DFT results

IrB2 in Pmmn / MACE-MPA-0 (machine-learned potential) (remark: doubtful: it relaxed to a cell whose proportions differ from the given one's by over 8%) / formation energy per atom -0.14 eV/atom
B11 TiAg in P4/nmm, tetragonal, +0.8% uniaxial strain along [110] / SCAN / DOS within ~0.2 eV of E_F 0.383 states/eV per atom / avg. Fermi velocity v_F 4.624 10⁵ m/s / strain energy 0.317 meV per atom / longitudinal stress in uniaxial tension (+) or compression (−) 0.711 GPa
LaMnFeGe₂ in I4̄m2, tetragonal / r2SCAN meta-GGA / wavenumber of the lowest-lying optical phonon at the Brillouin zone centre (negative if imaginary) 79.85 1/cm
Zn₅Hg₃S₈ in P3m1, trigonal / PET-OMat-S (machine-learned potential) / mean atomic volume 22.6 Å³/atom
CrPdNi₄ in F4̄3m, cubic / PET-OMat-S (machine-learned potential) (remark: not the ground state) / mean atomic volume 12.0 Å³/atom
Pd2Ag2Zn in I4/mmm / PET-OMat-S (machine-learned potential) / mean atomic volume 15.9 Å³/atom
CuHg₂BSe₄ in I4̄, tetragonal / MACE-MPA-0 (machine-learned potential) / mean atomic volume 23.4 Å³/atom
Sc₂GeSi₂ in P4/mbm, tetragonal / DFT-LDA (remark: doubtful) / DOS within ~0.2 eV of E_F 0.432 states/eV per atom
ZrC in P6/mmm / r2SCAN meta-GGA / mean atomic volume 13.7 Å³/atom; vs measured: ZrC (Fm-3m): volume 12.98 Å³/atom (298 K, diffraction)
Sn₂Si₂CGe₃ in Pmm2, orthorhombic / r2SCAN meta-GGA / formation energy per atom 0.35 eV/atom
InGa₅P₅Sb in P3m1, trigonal, -1.2% biaxial strain in the (0001) plane / HSE06 hybrid DFT / calculated E_g^dir 0.569 eV / strain energy 3.638 meV per atom / direction-averaged in-plane stress σ_ip (positive for tension) -2.191 GPa
In₃AlAs₃Bi in R3m, rhombohedral / PET-MAD-S 1.6 (machine-learned potential) (remark: metallic, and in good metals electrons carry most of the heat; the lattice part leaves out scattering by electrons, so may be too high) / wavenumber of the lowest-lying optical phonon at the Brillouin zone centre (negative if imaginary) 28.64 1/cm / isotropic average of the lattice thermal conductivity tensor at room temperature 5.727 W/m·K / lattice thermal conductivity perpendicular to the c axis at room temperature 6.975 W/m·K / orientation-averaged phonon thermal conductivity at room temperature for isotopically pure material 5.731 W/m·K